Relaxed structures from a DFT study of interstitial Cr in SrBi2Ta2O9 (Cmc21)

They can include metastable forms and reference structures, such as a clean host or a free molecule. Learned potentials proposed many of the starting structures, and made any amorphous part.

A periodic cell (16 Bi, 1 Cr, 72 O, 8 Sr and 16 Ta atoms, charge +1, net moment 3 μB), relaxed in DD-RSH-CAM with forces of up to 0.10 eV/Å left:
113
Lattice="0 0 -11.1166 0 11.1055 -5.5583 12.5713 -2.7764 0" pbc="T T T"
O 10.477 8.347 -15.481
O 1.704 8.368 -15.446
O 6.252 8.45 -15.117
O 3.901 7.326 -14.189
O 0.042 6.752 -14.135
Sr -0.001 9.732 -14.054
Ta 10.51 4.2 -14.017
O 8.68 4.494 -14.016
Ta 2.058 6.969 -14.003
Bi 7.383 6.727 -13.413
Bi 5.039 9.578 -13.387
O 10.662 2.714 -12.74
O 1.779 2.769 -12.653
O 2.046 5.544 -12.699
O 10.962 5.555 -12.684
O 10.499 8.311 -12.707
O 1.71 8.322 -12.648
O 6.028 5.472 -12.452
O 6.061 2.754 -12.36
O 6.222 8.217 -12.314
O 8.7 1.163 -11.377
O 8.729 6.469 -11.351
O 3.94 3.966 -11.281
O 0.05 4.342 -11.31
O 12.563 7.219 -11.323
O 3.91 9.484 -11.343
Sr 0.021 1.375 -11.243
Ta 10.566 1.368 -11.244
Ta 2.096 4.173 -11.218
Sr 0.029 6.907 -11.248
Ta 10.601 6.976 -11.243
Ta 2.063 9.727 -11.226
Bi 8.607 4.301 -10.993
Cr 6.002 4.229 -10.939
Bi 7.537 -1.252 -10.595
Bi 4.882 7.221 -10.635
Bi 4.896 1.342 -10.493
O 2.05 0.041 -9.943
O 10.888 -0.018 -9.913
O 10.687 2.725 -9.869
O 1.748 2.805 -9.868
O 2.051 5.62 -9.913
O 10.996 5.614 -9.879
O 1.672 8.374 -9.893
O 10.507 8.386 -9.933
O 6.015 2.852 -9.568
O 5.949 5.67 -9.552
O 6.286 0.07 -9.504
O 6.245 8.446 -9.549
O 8.782 4.506 -8.816
O 12.562 -1.611 -8.559
O 8.656 -1.017 -8.61
O 3.872 7.434 -8.569
Ta 10.495 -1.365 -8.467
O 3.897 1.551 -8.534
Sr 0.008 4.176 -8.465
O 0.031 6.728 -8.503
Ta 2.019 1.389 -8.438
Ta 10.605 4.186 -8.425
Ta 2.062 6.967 -8.436
Sr 0.012 9.772 -8.425
Bi 7.339 6.686 -8.068
Bi 4.982 3.909 -7.853
Bi 7.574 1.212 -7.81
Bi 5 9.526 -7.821
O 10.514 8.294 -7.157
O 1.988 -0.036 -7.148
O 10.881 -0.015 -7.123
O 1.708 2.756 -7.106
O 10.503 2.776 -7.134
O 2.104 5.532 -7.144
O 10.894 5.531 -7.096
O 1.663 8.315 -7.094
O 6.259 2.596 -6.762
O 6.338 5.283 -6.843
O 6.212 8.119 -6.831
O 6.348 -0.143 -6.75
O 8.682 1.044 -5.853
O 12.566 1.619 -5.785
O 8.648 6.545 -5.822
O 3.903 9.352 -5.808
Sr 0.004 1.417 -5.665
Ta 10.525 1.392 -5.665
O 3.892 3.777 -5.727
Ta 2.078 4.167 -5.661
Ta 10.443 6.938 -5.686
Ta 2.037 9.713 -5.677
O 0.005 9.949 -5.742
Sr 0.004 6.94 -5.638
Bi 5.045 1.496 -5.125
Bi 7.516 4.391 -5.148
Bi 4.955 7.166 -5.068
Bi 7.539 -1.2 -5.031
O 2.029 0.054 -4.373
O 10.526 2.817 -4.369
O 2.068 5.59 -4.365
O 10.884 0.035 -4.324
O 1.657 2.818 -4.317
O 10.858 5.568 -4.334
O 6.333 0.163 -3.988
O 6.196 2.943 -4.047
O 6.282 5.687 -4.047
O 3.902 1.76 -3.087
O 8.672 -0.987 -3.003
O 0.012 1.193 -2.954
Ta 10.492 -1.36 -2.886
Ta 2.057 1.411 -2.901
Sr 0.016 4.202 -2.881
Bi 4.88 3.914 -2.603
Bi 7.46 1.26 -2.196
O 2.07 -0.028 -1.604
O 10.904 -0.039 -1.534
O 6.309 -0.132 -1.145

A periodic cell (16 Bi, 1 Cr, 72 O, 8 Sr and 16 Ta atoms, net moment 2 μB), relaxed in DD-RSH-CAM with forces of up to 0.10 eV/Å left:
113
Lattice="0 0 -11.1166 0 11.1055 -5.5583 12.5713 -2.7764 0" pbc="T T T"
O 1.686 8.342 -15.46
O 10.559 8.364 -15.459
O 6.254 8.489 -15.054
O 3.899 7.316 -14.176
O 8.702 4.562 -14.078
O 0.043 6.704 -14.115
Sr 0.016 9.751 -14.055
Ta 10.503 4.153 -14.05
Ta 2.05 6.946 -14.02
Bi 5.028 4.003 -13.451
Bi 7.543 6.735 -13.461
Bi 5.062 9.548 -13.421
O 10.564 2.76 -12.695
O 2.087 5.527 -12.708
O 10.969 5.528 -12.682
O 1.688 8.312 -12.671
O 10.564 8.33 -12.7
O 6.304 5.403 -12.401
O 6.233 2.667 -12.344
O 6.226 8.149 -12.326
O 8.696 6.544 -11.463
O 8.692 1.073 -11.413
O 3.892 3.783 -11.386
Ta 10.521 6.919 -11.389
O 3.917 9.383 -11.365
Ta 10.524 1.368 -11.285
O 0.034 4.39 -11.338
Ta 2.091 9.704 -11.262
Sr 0.001 1.349 -11.241
Ta 2.066 4.147 -11.247
Sr 0.007 6.921 -11.234
O 12.568 7.153 -11.24
Bi 7.475 -1.229 -10.703
Bi 5.029 1.594 -10.67
Bi 7.53 4.278 -10.71
Bi 5.027 7.153 -10.725
O 2.007 0.018 -9.92
O 10.906 0.025 -9.894
O 1.687 2.786 -9.899
O 10.605 2.765 -9.922
O 2.053 5.562 -9.916
O 10.791 5.614 -9.853
O 1.747 8.315 -9.909
O 10.352 8.311 -9.886
O 6.323 5.684 -9.727
O 6.302 0.142 -9.566
O 6.256 2.9 -9.58
O 6.238 8.481 -9.548
O 8.665 4.37 -8.68
O 8.682 -1.013 -8.562
O 3.889 1.73 -8.59
O 3.927 7.288 -8.554
Ta 10.507 -1.322 -8.493
O 0.016 1.177 -8.535
Ta 2.05 1.41 -8.463
O 12.566 3.997 -8.506
Ta 10.487 4.069 -8.502
Sr 0.015 4.187 -8.482
Ta 2.122 6.931 -8.465
Cr 9.982 6.906 -8.522
Sr 0.265 9.708 -8.485
Bi 7.133 6.838 -8.003
Bi 7.529 1.158 -7.914
Bi 4.98 3.88 -7.817
Bi 4.985 9.646 -7.774
O 2.071 5.496 -7.154
O 10.72 5.602 -7.166
O 2.033 -0.037 -7.144
O 10.925 -0.001 -7.107
O 1.668 2.747 -7.113
O 10.536 2.751 -7.113
O 1.741 8.284 -7.103
O 10.362 8.297 -7.143
O 6.373 -0.209 -6.792
O 6.204 2.509 -6.805
O 6.252 5.239 -6.693
O 6.247 8.448 -6.599
O 8.688 0.99 -5.798
O 3.872 3.72 -5.83
O 12.559 7.135 -5.812
O 3.888 9.455 -5.803
Sr 0.011 1.358 -5.714
Ta 10.505 1.364 -5.703
Ta 2.047 4.153 -5.681
Sr 12.559 4.167 -5.723
O 0.026 4.404 -5.742
Ta 2.034 9.712 -5.671
O 8.628 6.569 -5.569
Ta 10.423 6.922 -5.602
Bi 7.563 -1.179 -5.067
Bi 5.034 1.568 -5.08
Bi 7.517 4.406 -5.142
Bi 5.009 7.158 -5.007
O 2.054 0.002 -4.357
O 2.102 5.565 -4.366
O 10.93 0.006 -4.336
O 1.662 2.774 -4.33
O 10.528 2.782 -4.344
O 10.927 5.555 -4.331
O 6.349 0.178 -4.004
O 6.208 2.95 -4.017
O 6.293 5.712 -3.997
O 12.53 -1.682 -2.984
O 8.68 -0.899 -3.019
O 3.889 1.712 -3.01
Ta 10.515 -1.299 -2.929
Ta 2.065 1.412 -2.911
Sr 0.011 4.203 -2.916
Bi 7.547 1.256 -2.336
O 2.037 -0.037 -1.603
O 1.665 2.742 -1.562
O 10.935 -0.028 -1.543
O 6.306 -0.041 -1.225

A periodic cell (16 Bi, 72 O, 8 Sr and 16 Ta atoms), relaxed in HSE06:
112
Lattice="0 0 -11.1166 0 11.1055 -5.5583 12.5713 -2.7764 0" pbc="T T T"
O 10.465 8.389 -15.528
O 1.68 8.355 -15.438
O 6.261 8.46 -15.115
O 3.914 7.284 -14.152
O 12.567 3.913 -14.104
O 8.643 4.538 -14.117
Ta 10.483 4.17 -14.019
Ta 2.07 6.946 -14.024
Sr 12.568 6.947 -14.007
Bi 5.043 9.533 -13.453
Bi 5.029 3.979 -13.45
Bi 7.552 6.738 -13.441
O 10.475 2.692 -12.761
O 10.471 8.25 -12.758
O 1.674 2.732 -12.658
O 2.077 5.491 -12.732
O 1.687 8.284 -12.655
O 10.887 5.491 -12.646
O 6.26 2.635 -12.334
O 6.293 5.419 -12.328
O 6.263 8.18 -12.333
O 8.643 1.015 -11.358
O 3.911 3.79 -11.362
O 8.656 6.548 -11.367
O 3.916 9.347 -11.352
O 12.56 1.624 -11.321
O 12.562 7.181 -11.334
Sr 12.568 -1.406 -11.228
Ta 10.488 1.372 -11.24
Ta 2.076 4.149 -11.243
Sr -0.001 6.918 -11.23
Ta 10.497 6.922 -11.238
Ta 2.084 9.7 -11.244
Bi 7.527 -1.213 -10.689
Bi 5.027 1.558 -10.667
Bi 7.546 4.333 -10.656
Bi 5.052 7.104 -10.686
O 10.476 2.839 -9.976
O 2.083 5.594 -9.95
O 10.468 8.384 -9.972
O 2.085 0.04 -9.948
O 10.876 0.036 -9.875
O 1.678 2.799 -9.882
O 10.888 5.59 -9.872
O 1.677 8.351 -9.88
O 6.292 0.118 -9.555
O 6.26 2.902 -9.553
O 6.304 5.677 -9.559
O 6.268 8.454 -9.556
O 8.646 -1.007 -8.562
O 3.912 1.76 -8.579
O 8.654 4.527 -8.595
O 3.915 7.31 -8.56
O 12.565 -1.64 -8.545
Ta 10.481 -1.383 -8.457
Ta 2.072 1.394 -8.464
Sr 12.568 1.392 -8.455
O 12.562 3.908 -8.54
Ta 10.496 4.169 -8.46
Ta 2.081 6.95 -8.463
Sr 0.001 9.727 -8.451
Bi 7.558 1.187 -7.887
Bi 5.039 3.971 -7.894
Bi 7.553 6.756 -7.877
Bi 5.036 9.513 -7.905
O 2.087 -0.059 -7.173
O 10.468 2.695 -7.199
O 2.076 5.489 -7.175
O 10.472 8.247 -7.196
O 10.888 -0.056 -7.091
O 1.676 2.733 -7.098
O 10.88 5.493 -7.088
O 1.674 8.286 -7.097
O 6.308 -0.145 -6.781
O 6.272 2.636 -6.768
O 6.314 5.406 -6.777
O 6.279 8.194 -6.772
O 8.648 1.001 -5.812
O 12.556 1.625 -5.759
O 3.914 3.788 -5.796
O 8.647 6.56 -5.813
O 12.555 7.175 -5.759
O 3.912 9.347 -5.805
Sr 12.568 -1.409 -5.673
Ta 10.492 1.375 -5.684
Ta 2.08 4.146 -5.687
Sr 12.568 4.146 -5.673
Ta 10.492 6.929 -5.681
Ta 2.081 9.699 -5.685
Bi 7.554 -1.213 -5.098
Bi 5.038 1.56 -5.114
Bi 7.532 4.334 -5.125
Bi 5.026 7.107 -5.094
O 2.076 0.036 -4.385
O 10.464 2.836 -4.414
O 2.076 5.592 -4.394
O 10.872 0.035 -4.315
O 1.679 2.8 -4.323
O 10.873 5.587 -4.311
O 6.305 0.128 -3.999
O 6.264 2.904 -3.997
O 6.303 5.675 -4
O 12.555 -1.636 -2.993
O 8.645 -1.028 -3.021
O 3.912 1.748 -3.02
Ta 10.49 -1.383 -2.903
Ta 2.076 1.397 -2.906
Sr 12.564 1.394 -2.896
Bi 7.539 1.207 -2.324
O 2.063 -0.058 -1.613
O 10.877 -0.059 -1.53
O 6.304 -0.143 -1.216
